Calculated properties

Formula; Space group; System; Functional; Remark; Result; expt.
brucite-type H2FeO2; -; nanosheet, 3L; vdW-DF; -; ionization potential 1.79 eV; -
Ti2CrN3; Immm; -; PET-OMat-S (machine-learned potential); without LO-TO splitting; highest zone-center phonon 579 cm-1; -
InGaN2; Cm; (010) surface, 6.7 Å film; PW91; -; computed band gap 1.00 eV; In0.5Ga0.5N (alloy, wurtzite, P63mc): band gap 1.75 eV (film, 295 K, optical absorption)
ScAlN2; R-3m; neutral missing N atom, supercell of 28 atoms; DFT-PBE; -; "mean outward shift of the defect site's first shell of neighbours 0.066 Å; largest shift of a host atom 0.087 Å"; -
HfGeO4; C2/c; Sb substituting for Hf, 1 in 4; DFT-r2SCAN; doubtful: the moment doesn't fit the electron count, so bands are partly filled on this k-mesh; "net spin moment of the cell 0.780 μB; largest spin moment on one atom 0.229 μB"; -
Zn8SeS6O; F-43m; -; MACE-MPA-0 (machine-learned potential); -; "shear modulus (Hill average) 30.42 GPa; Young's modulus (Hill average) 79.60 GPa; highest zone-centre vibration of the computed cell 370.6 cm⁻¹; energy of mixing from Zn4SeS3 and Zn4S3O in the P-43m structure 21.97 meV/atom; Poisson's ratio (Hill average) 0.308; longitudinal speed of sound in a polycrystal 5.041 km/s"; -
PtBiTe(001) surface; P2_13; d_slab = 13.5 Å; DFT-PBE; -; surface energy 0.37 J/m2; -
Si3GeC2O4; C2; nanosheet, 2L; HSE06@PBE; -; computed smallest direct gap 3.106 eV; -
CaF2-type nickel disilicide(111) surface; -; d_slab = 6.2 Å; DFT (LDA); -; work function 4.70 eV; NiSi2 (Fm-3m): work function 5.03 eV
ScInN2; P-1; neutral missing Sc atom (site 2 of 2), supercell of 24 atoms; DFT-HSE06; -; "computed widest gap near the Fermi level 1.566 eV; computed gap between filled and empty levels 0.000 eV; net spin moment of the cell 2.999 μB; largest spin moment on one atom 0.350 μB"; -
PtPdSi; P-62m; -; PET-OMAD-S (machine-learned potential); -; elastic constant C44 81.03 GPa; -
rock-salt ZrN; Fm-3m; (001) surface, 13.7 Å film; revPBE; -; density of states within about 0.2 eV of the Fermi level 0.298 states/eV per atom; -
BiSb5Te9; Cm; -; r2SCAN+D3(BJ); -; "lattice constant a 20.83 Å; lattice constant b 4.296 Å; lattice constant c 14.35 Å; density 6.575 g/cm³; mean distance to the nearest neighbour 3.031 Å; β of the conventional cell 129.3 °"; -
LaB5C(110) surface; P4mm; d_slab = 8.8 Å; r2SCAN+SOC; -; work function 4.70 eV; -
NbReSi(10-10) surface; P-62m; d_slab = 11.8 Å; DFT-PBEsol; -; density of states within about 0.2 eV of the Fermi level 0.514 states/eV per atom; -
ZrPtSi2(010) surface; Pmc2_1; d_slab = 20.8 Å; DFT-r2SCAN; doubtful: it includes the strain energy of another functional's geometry; surface energy 2.45 J/m2; -
SrCaScVO6; I-4; -; PW91; doubtful; hole mass (harmonic mean over directions) 2.146 m_e; -
GeSi2C2Sn; P3m1; Ga replacing Ge, 11.1% Ga-doped; DFT-r2SCAN; -; density of states within about 0.4 eV of the Fermi level 0.097 states/eV per atom; -
copper(II) oxide (CuO); P4_2/mmc; neutral missing Cu atom, supercell of 32 atoms; PW91; -; density of states within about 0.4 eV of the Fermi level 0.544 states/eV per atom; -
HfSnS2Se2; Pm; -; PBE+D3(BJ); without LO-TO splitting; highest zone-center phonon 314 cm-1; -
Sc2AlN3(10-10) surface; P-3m1; d_slab = 5.4 Å; DFT-PBE; -; ionization potential 4.93 eV; -
InGa2AlP4(010) surface; Cm; d_slab = 9.8 Å; DFT-PBEsol; -; surface energy 0.73 J/m2; -
epsilon-gallium(II) selenide; -; nanosheet, 4L; HSE06@PBE; -; computed band gap 1.80 eV; GaSe (two tetralayers, P-6m2): band gap 3.0 eV (few layers, film, 2 layers, 77 K, STS)
InSb3Se4Te2; -; nanosheet; DFT-HSE06; doubtful; electron affinity 4.66 eV; -
Ga3AlN4; P-43m; Sn replacing Ga, 16.7% Sn-doped; DFT-PBEsol; -; "lattice constant a 4.548 Å; mean distance from the doped site to its 4 nearest neighbours 2.083 Å; change in volume per atom 5.607 %"; -
SnPb2Si3Ge6; P31m; neutral Pb-on-Si antisite (next to 3 Ge and 1 Pb), 36-atom cell, from the pure elements; DFT-PBEsol; -; formation energy 0.19 eV; -
ZrTaNb2N4; P3m1; Ti substituting for Ta, 1 in 4; DFT-PBEsol; -; "lattice constant a 2.995 Å; lattice constant c 10.98 Å; mean distance from the doped site to its 6 nearest neighbours 2.181 Å; change in volume per atom -0.575 %"; -
InBPSb; P3m1; -; DFT-PBEsol; -; volume 21.5 Å³/atom; -
ZIS (ZnIn2S4); Fd-3m; neutral missing In atom, relative to the pure elements, supercell of 28 atoms; SevenNet-0+D3(BJ) (machine-learned potential); -; formation energy 3.78 eV; -
GeSb; Fm-3m; -; optB88-vdW; doubtful: it includes the strain energy of another functional's geometry; formation energy 0.17 eV/atom; -
TiTa2N3(001) surface; I4/mmm; d_slab = 19.5 Å; PET-OMAD-S (machine-learned potential); -; surface energy 0.96 J/m2; -
Nb3AlC2; P6_3/mmc; neutral missing Al atom, relative to the pure elements, supercell of 48 atoms; PET-OMAD-S (machine-learned potential); -; formation energy 2.64 eV; -